Calculated properties

With MS2, we obtain for LiScRhAs (lithium scandium rhodium arsenide) (space group F-43m, cubic) a calculated lowest direct bandgap of 0.545 eV. Calculations on InAl4AsPSb3 (space group Cm) with DFT-LDA (remark: doubtful) yield an electron effective mass of 0.31 m0. With PET-OMat-S (machine-learned potential), we obtain for ordered Cs0.5Rb0.5CaAs (space group P4mm, tetragonal) a volume of 37.0 Å^3/atom. With HSE06 hybrid DFT, we obtain for WAlN2 (tungsten aluminum nitride) (space group P3m1, trigonal) a θD from elastic constants of 529.7 K. Calculations on ordered In0.75Al0.25Bi (space group Pm, monoclinic) with MACE-MPA-0 (machine-learned potential) yield a Voigt–Reuss–Hill shear modulus of 11.75 GPa, an E_Hill of 31.60 GPa, a Poisson's ratio (Hill) of 0.345, a speed of sound (longitudinal, polycrystalline) of 2.738 km s⁻¹, a polycrystalline shear wave velocity of 1.331 km s⁻¹ and a θD from elastic constants of 132.7 K. Calculations on Bi3InSe3Te3 (space group R3m, rhombohedral) with r2SCAN+D3(BJ) yield a directionally averaged hole effective mass (harmonic mean) of 0.843 m0. With r2SCAN+D3(BJ), we obtain for SrGa2Te4 (strontium gallium telluride) (space group I422, tetragonal) (remark: doubtful) a static k value of 13.0. Calculations on HfNb3Ta4Ge4 (space group Amm2) with rev-vdW-DF2 (remark: doubtful: it includes the strain energy of another functional's geometry) yield an enthalpy of mixing ΔH_mix from the I4/mmm end members HfTaGe and NbTaGe of -6.670 meV atom⁻¹. Calculations on Zr2Ru3Si (zirconium ruthenium silicide) (space group R-3m, rhombohedral) with HSE06 hybrid DFT yield a calculated band-gap energy of 0.00 eV. Calculations on ordered Hf0.5Ti1.5SiC3 (space group P3m1, trigonal) with DFT-LDA yield a volume of 12.2 Å^3/atom. Calculations on intermetallic LaYAgZn (space group F-43m, cubic) with PBEsol+SOC yield a density of states within about 0.2 eV of the Fermi energy of 1.063 states/eV per atom, an average vF of 2.958 10⁵ m/s, a Voigt–Reuss–Hill shear modulus of 23.62 GPa, an E_Hill of 62.91 GPa, a c11 of 81.98 GPa and a c12 of 52.45 GPa. With PET-OMAD-S (machine-learned potential), we obtain for HfZr3O (space group Pm-3m) a speed of sound (longitudinal, polycrystalline) of 4.670 km s⁻¹, a polycrystalline shear wave velocity of 2.351 km s⁻¹ and a θD from elastic constants of 299.3 K. With SCAN, we obtain for ordered Hg0.5Zn0.5Te (space group I-42d, tetragonal) a calculated lowest direct bandgap of 0.212 eV. With HSE06 hybrid DFT, we obtain for intermetallic Mn5Fe (space group P-62m, hexagonal) (+3.38% shear, axes [11-20] and [1-100]) a calculated band-gap energy of 0.00 eV. Calculations on YSc2InN4 (space group Pmm2) (+2% biaxial strain in the (010) plane) with DFT (PBEsol) yield an E(ε) − E(0) of 10.30 meV atom⁻¹ and a ⟨σ∥⟩ (tension positive) of 6.500 GPa. With DFT-LDA, we obtain for intermetallic TaNbCu3In3 (space group P4mm, tetragonal) a volume of 16.4 Å^3/atom. Calculations on B2NP (space group Pmc2_1, orthorhombic) ((001) in-plane biaxial strain of +3.6%) with DFT-LDA yield an E(ε) − E(0) of 40.54 meV atom⁻¹ and a ⟨σ∥⟩ (tension positive) of 20.04 GPa. With B3PW91, we obtain for Sr2AuSb (strontium gold antimonide) (space group Amm2, orthorhombic) (remark: doubtful: it includes the strain energy of another functional's geometry) a ΔE (vs. Fm-3m phase) of 37.73 meV atom⁻¹. Calculations on ordered TiPtNiIn0.5Al0.5 (space group P-4m2, tetragonal) (+0.5% axial strain in the [001] direction) with SevenNet-0 (machine-learned potential) yield an E(ε) − E(0) of 0.045 meV atom⁻¹ and a σ (uniaxial, tension positive) of 0.197 GPa. Calculations on ordered Ac2Se1.5S0.5Te (space group Cm, monoclinic) with HSE06 hybrid DFT yield a calculated band-gap energy of 2.70 eV. With r2SCAN meta-GGA, we obtain for CsKSe (space group P42/mmc) a calculated band-gap energy of 1.91 eV. Calculations on CaAl2Si2 (calcium aluminum silicide) (space group P6_3/mmc, hexagonal) with HSE06 hybrid DFT yield a calculated band-gap energy of 0.00 eV. In the lab, CaAl2Si2 (CaAl2Si2 type, P-3m1) shows a band gap of 0 eV (a metal, no gap). Calculations on silicon carbide (space group Cmmm, orthorhombic) with GFN1-xTB (tight binding) yield a volume of 15.3 Å^3/atom. Experimentally, SiC (R3m) has a volume of 10.33 Å³/atom (diffraction). With PET-OMAD-S (machine-learned potential), we obtain for Cd2Hg2STe3 (space group Pmm2) a heat of formation of -0.27 eV per atom.